formula	space group	system	theory	remark	result	lab value
H2TiTeO6	R-3, #148	-	r2SCAN meta-GGA	-	density 5.405 g/cm³; mean distance to the nearest neighbour 1.544 Å; lattice constant a 4.571 Å; lattice constant c 13.93 Å; mean distance from the Ti site to its 6 nearest neighbours 1.968 Å	-
Ge2MoCrTe6	-	sheet, +2% biaxial strain in its plane	DFT-LDA	-	ionization potential 5.24 eV	-
HfN	P6_3/mmc, #194	-	RPBE	-	density of states within about 0.2 eV of the Fermi level 0.266 states/eV per atom	-
Cs2Se	P2_1/c, #14	-	HSE06@PBE	-	computed smallest direct gap 2.668 eV	-
Mo4S4SeTe3	Pm, #6	biaxially strained by +1% in the (001) plane	PET-OMat-S+D3(BJ) (machine-learned potential)	-	energy relative to the unstrained cell 2.626 meV/atom; mean in-plane stress, positive in tension 1.987 GPa	-
NaCl-type ZnTe	-	-	PET-OMAD-S (machine-learned potential)	-	volume 22.7 Å³/atom	ZnTe (F-43m): volume 28.22 Å³/atom (diffraction)
In2GaAlP4	Cm	-3% biaxial strain in the (001) plane	DFT (PBEsol)	without LO-TO splitting	highest zone-center phonon 450 cm-1	-
InBN2	P3m1, #156	-	PET-OMAD-S (machine-learned potential)	doubtful: the cell is unstable against strain in DFT	elastic constant C11 85.99 GPa; elastic constant C12 259.1 GPa; elastic constant C13 109.6 GPa; elastic constant C33 544.1 GPa; elastic constant C44 62.63 GPa	-
sinoite (Si2N2O)	-	under 5 GPa	revPBE+D3	-	electron effective mass 0.63 m_e	-
Ru4Ir	P-3m1	-	DFT-LDA	-	density of states within about 0.2 eV of the Fermi level 0.832 states/eV per atom	-
AlCl3	-	isolated sheet, isotropic in-plane strain of -1%	r2SCAN meta-GGA	doubtful	electron effective mass 1.26 m_e	-
AlGaInP3	P3m1, #156	uniaxially strained by -0.75% along [1-100]	PET-OMAD-S (machine-learned potential)	-	energy relative to the unstrained cell 0.390 meV/atom; uniaxial stress, positive in tension -0.745 GPa	-